## YRuVO6 (space group P-1)
r²SCAN results
computed smallest direct band-gap energy E_g,dir: 0.69 eV

## wurtzite-stannite Cu2CdGeS4 (space group Pmn21)
HSE06 results
computed smallest direct band-gap energy E_g,dir: 1.68 eV
experiment: band gap 2.0 eV (wurtz-stannite, 300 K, average or recommended value)

## GdBi3O6 (space group Pa-3)
r2SCAN+rVV10 results
computed smallest direct band-gap energy E_g,dir: 3.00 eV

## full-Heusler Fe2TiSi
r²SCAN results
computed smallest direct band-gap energy E_g,dir: 0.84 eV
experiment: Fe2TiSi (full Heusler L2_1, Fm-3m): band gap 0.4 eV (film, 300 K, optical absorption)

## MgSi2Se5 (space group Cmcm)
r2SCAN+rVV10 results
computed smallest direct band-gap energy E_g,dir: 2.51 eV

## V13O16 (space group C2)
r²SCAN results
computed smallest direct band-gap energy E_g,dir: 0.29 eV

## MgVSiO4 (space group Cmcm)
HSE06 results
computed smallest direct band-gap energy E_g,dir: 2.91 eV

## SrCrSb (space group P4/nmm)
HSE06 results
computed smallest direct band-gap energy E_g,dir: 0.51 eV

## BiRuO4 (space group P21)
r2SCAN+rVV10 results
computed smallest direct band-gap energy E_g,dir: 0.20 eV

## SbS2 (space group P21)
HSE06 results
computed smallest direct band-gap energy E_g,dir: 1.81 eV

## YAl3Se6 (space group P1)
r2SCAN+rVV10 results
computed smallest direct band-gap energy E_g,dir: 1.00 eV

## Sc2GeS5 (space group P63/mmc)
r2SCAN+rVV10 results
computed smallest direct band-gap energy E_g,dir: 1.39 eV

## BaCl2F7 (space group P1)
HSE06 results
computed smallest direct band-gap energy E_g,dir: 4.71 eV

## Cr2Si5O12 (space group P-1)
r2SCAN+U results
computed smallest direct band-gap energy E_g,dir: 2.87 eV

## Si3B4 (space group Pm)
r²SCAN results
computed smallest direct band-gap energy E_g,dir: 0.87 eV

## NaLiB4O7 (space group Fdd2)
r²SCAN results
computed smallest direct band-gap energy E_g,dir: 6.68 eV

## CsFeSiO4 (space group Pmc21)
HSE06 results
computed smallest direct band-gap energy E_g,dir: 4.65 eV

## FeVS2Cl2 (space group Cc)
r2SCAN+D4 results
computed smallest direct band-gap energy E_g,dir: 0.59 eV

## Ni2Sc2O5 (space group P21/c)
r2SCAN+U results
computed smallest direct band-gap energy E_g,dir: 3.29 eV

## AlMo2(BO3)3 (space group P-3c1)
r2SCAN+U results
computed smallest direct band-gap energy E_g,dir: 4.12 eV

## Cs2KCr3H12 (space group Pmna)
r2SCANh results
computed smallest direct band-gap energy E_g,dir: 2.95 eV
density: 3.14 g/cc
ΔE vs. competing phases: 25 meV atom⁻¹

## MnCrF7 (space group C2221)
r2SCAN+U+rVV10 results
computed smallest direct band-gap energy E_g,dir: 1.89 eV

## InTiO3 (space group P-3)
r2SCAN+U results
computed smallest direct band-gap energy E_g,dir: 0.99 eV

## NaRu(OH)6 (space group R-3)
HSE06 results
computed smallest direct band-gap energy E_g,dir: 2.50 eV

## NaYbScS3 (space group C2/m)
HSE06 results
computed smallest direct band-gap energy E_g,dir: 1.40 eV
density: 4.46 g/cc
ΔE vs. competing phases: 36 meV atom⁻¹

## CaBi(AsO4)Cl2 (space group P-1)
HSE06 results
computed smallest direct band-gap energy E_g,dir: 4.85 eV

## CsMnF4 (space group P4/n)
r2SCAN+U results
computed smallest direct band-gap energy E_g,dir: 2.12 eV

## Al12O17 (space group Cmcm)
HSE06 results
computed smallest direct band-gap energy E_g,dir: 3.30 eV
density: 3.21 g/cc

## Cu2Zr2O5 (space group P21/c)
r²SCAN results
computed smallest direct band-gap energy E_g,dir: 1.28 eV

## NaLiPdSe2 (space group Cmc21)
HSE06 results
computed smallest direct band-gap energy E_g,dir: 2.08 eV

## SrHf7O15 (space group P-1)
HSE06 results
computed smallest direct band-gap energy E_g,dir: 5.91 eV

## CoCrZrO5 (space group P4/nmm)
r2SCAN+U results
computed smallest direct band-gap energy E_g,dir: 0.69 eV